Calculated properties

crystal; symmetry; system; expt.; functional; remark; result
BeMnSi; #11; -; -; r2SCAN meta-GGA; -; volume 11 Å³/atom
SbNH3Cl5; #8; -; -; optB86b-vdW; -; "density 2.26 g/cm³; energy above competing phases 226 meV/atom"
Ga5Pd; #140; -; -; DFT (PBE); -; magnetic moment 0.0 μB/atom
Sm2Li2CS2; #166; -; -; DFT (PBE); 4f levels left out; theoretical band gap 0.5 eV
Tl2SeO3; #164; -; -; HSE06 hybrid DFT; -; theoretical band gap 3.2 eV
Co8O16As3; #2; -; -; r2SCAN+U; -; "largest atomic moment 2.91 μB; magnetisation 0.00 T"
BeSO4·4H2O; #115; -; -; r2SCAN+rVV10; -; theoretical least direct gap 5.97 eV
FeBeF4; #82; -; -; r2SCAN+U; -; "density 2.31 g/cm³; energy above competing phases 138 meV/atom"
LuZr2Te2; I4mm; -; -; DFT (PBE); -; magnetic moment 0.0 μB/atom
AlScO3; #148; -; AlScO3 (Pnma): volume = 9.30 Å³/atom (293 K, diffraction); DFT (PBE); -; volume 10 Å³/atom
YB2C; #55; temperature: 3200; -; PET-MAD, by classical dynamics; -; mean linear thermal expansion from 300 K to 3200 K in dynamics under a universal potential 10.3 10⁻⁶/K
LuBiF6; P-6; -; -; r2SCAN+rVV10; -; "density 7.60 g/cm³; energy above competing phases 43 meV/atom; cohesive energy 5.08 eV/atom"